Simulation summary

YCrO4 (I41/amd) | PBE+D3 (remark: D3 may have made this false) | cell length a: 7.136 angstrom | unit cell dimension c: 6.367 angstrom; vs lab value: a = 7.089, c = 6.281 Å (zircon, 300 K, powder XRD)
B2 NiGa | LDA | cell length a: 2.841 angstrom; vs lab value: a = 2.887 Å
A15 Mo3Si (Pm-3n) | PBE+D3 | cell length a: 4.857 angstrom; vs lab value: a = 4.89 Å (cubic)
schreibersite (triiron phosphide) | r²SCAN+rVV10 | cell length a: 9.085 angstrom | unit cell dimension c: 4.362 angstrom; vs lab value: a = 9.11, c = 4.458 Å (D0_e)
B1 calcium monotelluride | RPBE | cell length a: 6.487 angstrom; vs lab value: a = 6.34 Å (rock-salt, 298 K)
mohite (dicopper tin trisulfide) | PBE+D3 | cell length a: 6.614 angstrom | b: 11.457 angstrom | unit cell dimension c: 6.640 angstrom | crystallographic angle β: 109.71 deg; vs lab value: a = 6.653, b = 11.537, c = 6.665 Å (single crystal, single-crystal X-ray diffraction, on the paper's own axes)
orthorhombic copper thiocyanate (CuSCN) (#61) | r²SCAN-L | cell length a: 6.589 angstrom | b: 11.004 angstrom | unit cell dimension c: 7.186 angstrom; vs lab value: a = 6.662, b = 10.994, c = 7.224 Å (diffraction, on the paper's own axes)
rhombohedral indium(III) fluoride (InF₃) (#167) | revTPSS | cell length a: 5.579 angstrom | unit cell dimension c: 14.483 angstrom; vs lab value: a = 5.419, c = 14.43 Å (VF3 type)
pyrite-type nickel disulphide | MS2 | cell length a: 5.692 angstrom; vs lab value: a = 5.687 Å
tetragonal zirconium silicon sulfide (ZrSiS) (#129) | r2SCAN | cell length a: 3.553 angstrom | unit cell dimension c: 8.129 angstrom; vs lab value: a = 3.546, c = 8.055 Å (tetragonal layered)
B2 TiOs (Pm-3m) | PBE0 | cell length a: 3.073 angstrom; vs lab value: a = 3.07 Å (CsCl type)
A15 Ti₃Ir | BEEF-vdW | cell length a: 5.018 angstrom; vs lab value: a = 5.009 Å (A15)